Computed values

Task: estimate the PBEsol result for GaIn2Lu (space group P4/mmm).
Answer: elastic constant C13 52.85 GPa, elastic constant C33 99.44 GPa, elastic constant C44 35.00 GPa, ν_VRH 0.300, polycrystalline P-wave velocity 3.469 km/s and polycrystalline transverse sound velocity 1.854 km/s

Q: What does PBE+D3(BJ) give for BiSbCl3I3 (space group P3)?
A: The elastic constant C13 is 3.15 GPa, the elastic constant C33 is 14.44 GPa, the elastic constant C44 is 3.20 GPa and the ν_VRH is 0.269.

Q: What does r2SCAN give for wurtzite aluminium antimonide?
A: The elastic constant C13 is 25.81 GPa, the elastic constant C33 is 119.2 GPa, the elastic constant C44 is 25.75 GPa, the ν_VRH is 0.261, the theoretical Vickers hardness (H_v, empirical model) is 4.802 GPa and the polycrystalline P-wave velocity is 4.847 km/s.
Experiment gives AlSb (F-43m) a Knoop hardness of 4 GPa and a longitudinal speed of sound of 4.85 km/s (298 K). Experiment gives AlSb (zincblende, F-43m) a Poisson's ratio of 0.33.

Task: estimate the LDA result for ZnO (zinc(II) oxide).
Answer: elastic constant C13 123.5 GPa, elastic constant C33 243.2 GPa, elastic constant C44 38.62 GPa, ν_VRH 0.377, polycrystalline P-wave velocity 6.052 km/s and polycrystalline transverse sound velocity 2.690 km/s
Experiment gives ZnO (P63mc) a C13 of 101.3 GPa (hexagonal, single crystal, 293 K, ultrasonic), a C33 of 217 GPa (hexagonal), a C44 of 44.3 GPa (wurtzite), a Poisson's ratio of 0.34, a longitudinal speed of sound of 6.4 km/s (300 K) and a transverse speed of sound of 2.95 km/s (zincite).

Task: estimate the PBE result for TaTiBa2O6 (space group P4/mmm).
Answer: elastic constant C13 90.75 GPa, elastic constant C33 282.0 GPa, elastic constant C44 98.53 GPa and highest spin magnetic moment among all atomic sites 0.098 μB

Q: What does PBE give for ordered ZnSe0.5Te0.5 (space group P3m1)?
A: The elastic constant C13 is 26.19 GPa, the elastic constant C33 is 95.86 GPa, the elastic constant C44 is 19.76 GPa, the ν_VRH is 0.290, the polycrystalline P-wave velocity is 3.878 km/s and the polycrystalline transverse sound velocity is 2.108 km/s.

Q: What does r2SCAN give for NbTiC2 (space group P4/mmm)?
A: The elastic constant C13 is 117.7 GPa, the elastic constant C33 is 651.1 GPa, the elastic constant C44 is 196.7 GPa, the ν_VRH is 0.202, the polycrystalline P-wave velocity is 9.578 km/s and the polycrystalline transverse sound velocity is 5.855 km/s.

Q: What does PBEsol give for Mg2SnS3 (space group P-3m1)?
A: The elastic constant C13 is 50.16 GPa, the elastic constant C33 is 126.5 GPa, the elastic constant C44 is 47.97 GPa, the ν_VRH is 0.266, the polycrystalline P-wave velocity is 5.790 km/s and the polycrystalline transverse sound velocity is 3.271 km/s.

Q: What does PBEsol give for Al3As2Sb (space group P3m1)?
A: The elastic constant C13 is 34.37 GPa, the elastic constant C33 is 127.1 GPa, the elastic constant C44 is 30.64 GPa, the ν_VRH is 0.269, the theoretical Vickers hardness (H_v, empirical model) is 5.288 GPa and the polycrystalline P-wave velocity is 5.316 km/s.

Task: estimate the PBE result for AuPt (space group R-3m).
Answer: elastic constant C13 133.6 GPa, elastic constant C33 243.4 GPa and elastic constant C44 25.21 GPa

Task: estimate the PBEsol result for NbWC2 (space group P4/mmm) (on the lattice of TaNbC2).
Answer: elastic constant C13 133.0 GPa, elastic constant C33 644.1 GPa, elastic constant C44 153.1 GPa, ν_VRH 0.248, polycrystalline P-wave velocity 6.953 km/s and polycrystalline transverse sound velocity 4.023 km/s

Task: estimate the PBEsol result for ordered Mg0.5Zn0.5S0.75Se0.25 (space group P3m1).
Answer: elastic constant C13 41.48 GPa, elastic constant C33 109.4 GPa, elastic constant C44 18.88 GPa, ν_VRH 0.338, polycrystalline P-wave velocity 5.273 km/s and polycrystalline transverse sound velocity 2.608 km/s

Task: estimate the vdW-DF2 result for GaAlBa (space group P-6m2).
Answer: elastic constant C13 13.51 GPa, elastic constant C33 57.97 GPa, elastic constant C44 19.13 GPa, ν_VRH 0.212, polycrystalline P-wave velocity 3.917 km/s and polycrystalline transverse sound velocity 2.367 km/s

Q: What does rVV10 give for Sn3BrI5 (space group P3m1)?
A: The elastic constant C13 is 12.49 GPa, the elastic constant C33 is 24.20 GPa, the elastic constant C44 is 7.07 GPa and the ν_VRH is 0.316.

Task: estimate the PBE result for ordered In0.5Ga0.5P (space group P-4m2).
Answer: elastic constant C13 49.13 GPa, elastic constant C33 104.9 GPa, elastic constant C44 49.36 GPa, ν_VRH 0.256, theoretical Vickers hardness (H_v, empirical model) 5.891 GPa and polycrystalline P-wave velocity 5.232 km/s

Task: estimate the PBEsol result for ScMgSe2I (space group I-4m2).
Answer: elastic constant C13 40.76 GPa, elastic constant C33 90.19 GPa, elastic constant C44 10.35 GPa, ν_VRH 0.370, polycrystalline P-wave velocity 3.857 km/s and polycrystalline transverse sound velocity 1.751 km/s

Q: What does PBE+D3(BJ) give for SnCuO2 (space group P4mm)?
A: The elastic constant C13 is 27.32 GPa, the elastic constant C33 is 14.50 GPa, the elastic constant C44 is 3.94 GPa and the ν_VRH is 0.318.

Q: What does PBEsol give for Mn6NiAlC2 (space group P4/mmm)?
A: The elastic constant C13 is 75.48 GPa, the elastic constant C33 is 420.6 GPa, the elastic constant C44 is 82.80 GPa and the highest spin magnetic moment among all atomic sites is 2.051 μB.

Q: What does r2SCAN give for AlB2-type MgB2 (space group P6/mmm)?
A: The elastic constant C13 is 28.89 GPa, the elastic constant C33 is 289.7 GPa, the elastic constant C44 is 81.84 GPa, the ν_VRH is 0.159, the polycrystalline P-wave velocity is 11.23 km/s and the polycrystalline transverse sound velocity is 7.149 km/s.
In the lab, it shows a Poisson's ratio of 0.183 (ceramic, resonant ultrasound spectroscopy).

Task: estimate the LDA result for PbGe3 (space group P3m1).
Answer: elastic constant C13 27.20 GPa, elastic constant C33 127.0 GPa and elastic constant C44 29.64 GPa

Task: estimate the PBE result for BeCdSSe (space group P3m1).
Answer: elastic constant C13 37.15 GPa, elastic constant C33 149.1 GPa, elastic constant C44 22.89 GPa, ν_VRH 0.322, polycrystalline P-wave velocity 4.405 km/s and polycrystalline transverse sound velocity 2.257 km/s

Task: estimate the PBE result for LiNbCl6 (lithium hexachloroniobate) (space group R-3).
Answer: elastic constant C13 8.93 GPa, elastic constant C33 34.22 GPa, elastic constant C44 9.88 GPa, ν_VRH 0.224, polycrystalline P-wave velocity 3.183 km/s and polycrystalline transverse sound velocity 1.897 km/s

Q: What does PBE give for ZnSiN2 (space group P3m1)?
A: The elastic constant C13 is 76.12 GPa, the elastic constant C33 is 370.3 GPa and the elastic constant C44 is 63.38 GPa.

Task: estimate the PBE result for NbAlC2 (space group R-3m).
Answer: elastic constant C13 121.4 GPa, elastic constant C33 432.2 GPa, elastic constant C44 81.19 GPa, intraband plasma frequency ω_p (isotropic average) 4.757 eV, unscreened plasma energy in the basal plane 4.877 eV and ħω_p,c 4.508 eV

Q: What does revPBE give for Zn2MgS2Se (space group P3m1)?
A: The elastic constant C13 is 32.06 GPa, the elastic constant C33 is 103.4 GPa, the elastic constant C44 is 21.43 GPa, the ν_VRH is 0.304, the polycrystalline P-wave velocity is 4.978 km/s and the polycrystalline transverse sound velocity is 2.644 km/s.

Q: What does PBE give for wurtzite CdSe (space group P63mc)?
A: The elastic constant C13 is 31.18 GPa, the elastic constant C33 is 74.94 GPa, the elastic constant C44 is 12.86 GPa, the ν_VRH is 0.352, the polycrystalline P-wave velocity is 3.486 km/s and the polycrystalline transverse sound velocity is 1.666 km/s.
Measurements on it find a C13 of 38.9 GPa, a C33 of 83.6 GPa (single crystal, 298 K), a C44 of 13 GPa (hexagonal, 298 K, ultrasound), a Poisson's ratio of 0.37, a longitudinal speed of sound of 3.86 km/s (single crystal, 300 K, piezoelectrically active mode) and a transverse speed of sound of 1.54 km/s (single crystal, 300 K, piezoelectrically active shear mode).

Q: What does PBEsol give for IrMo (space group R-3m)?
A: The elastic constant C13 is 161.8 GPa, the elastic constant C33 is 676.9 GPa, the elastic constant C44 is 160.6 GPa, the ν_VRH is 0.276, the polycrystalline P-wave velocity is 5.868 km/s and the polycrystalline transverse sound velocity is 3.263 km/s.

Task: estimate the rev-vdW-DF2 result for ordered AlTe0.5Se0.5 (space group P3m1).
Answer: elastic constant C13 9.85 GPa, elastic constant C33 31.16 GPa, elastic constant C44 8.66 GPa and ν_VRH 0.247

Q: What does PBE give for ordered Hf0.5Zr0.5N (space group P4/mmm)?
A: The elastic constant C13 is 112.9 GPa, the elastic constant C33 is 562.0 GPa, the elastic constant C44 is 117.4 GPa, the ν_VRH is 0.253, the polycrystalline P-wave velocity is 6.687 km/s and the polycrystalline transverse sound velocity is 3.843 km/s.

Task: estimate the PBE+D3(BJ) result for PtSe2 (platinum(IV) selenide) (space group P-3m1) (on the lattice of PtS2).
Answer: elastic constant C13 115.0 GPa, elastic constant C33 157.6 GPa, elastic constant C44 104.4 GPa and ν_VRH 0.311
In experiments on PtSe2 (layered, P-3m1), the C33 is 31.8 GPa (film, low-frequency Raman and coherent phonon spectroscopy).

Task: estimate the r2SCAN result for Sc4YN5 (space group I4/m).
Answer: elastic constant C13 103.5 GPa, elastic constant C33 386.0 GPa, elastic constant C44 162.1 GPa, ν_VRH 0.193, polycrystalline P-wave velocity 9.327 km/s and polycrystalline transverse sound velocity 5.753 km/s

Task: estimate the PBE result for ZrHfCN (space group P4/mmm).
Answer: elastic constant C13 110.3 GPa, elastic constant C33 538.2 GPa, elastic constant C44 175.6 GPa, ν_VRH 0.200, polycrystalline P-wave velocity 7.100 km/s and polycrystalline transverse sound velocity 4.347 km/s